DFT results

formula, space group, case, method, remark, result, measured
H3C–Si–CH2–Si–CH3 dimers at +2% strain, -, -, "VASP (PBE, half hole)", -, Si 2p shift of the left atom 0.46 eV; Si 2p shift of the right atom 0.46 eV, -
orthorhombic Cl1 Rb1 Sn1 Te1, "Pmn21, no. 31", -, DFT-r2SCAN, -, calculated band gap 1.12 eV, -
hexagonal YAlO3, "P63/mmc, no. 194", -, DFT-r2SCAN, -, volume 11.8 Å³ per atom, volume = 12.34 Å³/atom (diffraction)
tetragonal Ge1 Mo2 W7, "P-4m2, no. 115", -, DFT-r2SCAN, -, magnetic moment 0.00 μB per atom, -
cristobalite-type PON (011), "I212121, no. 24", -, DFT-r2SCAN, may be polar, surface energy 2.02 J/m², -
rhombohedral Li1 N1 O3, "R-3c, no. 167", -, DFT-HSE06, -, calculated least direct gap 5.48 eV, -
rhombohedral Cu1 F1 N1 (10-11), "R-3m, no. 166", -, r2SCAN+D4, -, ionization energy 4.99 eV, -
"SiC: 4H-SiC with 3 C added, in charge state +1, structure 13c2f5", -, -, our DFT code (PBEsol), -, energy from the start -5.23 eV, -
orthorhombic Br1 O1 Tl1 (001), "Pmmn, no. 59", -, band alignment in G0W0 (on r2SCAN's bands), -, ionisation energy by G0W0 8.02 eV; electron affinity by G0W0 at the most stable face 6.43 eV, -
orthorhombic Cs1 Er1 S4 Si1, "P212121, no. 19", -, DFT-HSE06, 4f levels left out, calculated least direct gap 4.00 eV, -
AcThN2, R-3m, -, DFT-r2SCAN, -, volume 19.0 Å³ per atom, -
δ-NbNi3 (010), -, spin-restricted, DFT-PBE, -, surface energy 2.14 J/m², -
hexagonal K1 Sb1 Zn1 (0001), "P63/mmc, no. 194", -, r2SCAN+rVV10, -, ionization energy 1.49 eV, -
hexagonal In1 S2 Sc1, "P63/mmc, no. 194", -, DFT-r2SCAN, -, volume 22.5 Å³ per atom, -
EuF3, Cmcm, -, DFT-r2SCAN, -, formation energy -3.97 eV per atom, "EuF3 (orthorhombic, Pnma): formation enthalpy = -1619.2 kJ/mol (298 K)"
tetragonal Br4 Mg1 Tl2, "I4/mmm, no. 139", -, DFT-r2SCAN, -, formation energy -1.27 eV per atom, -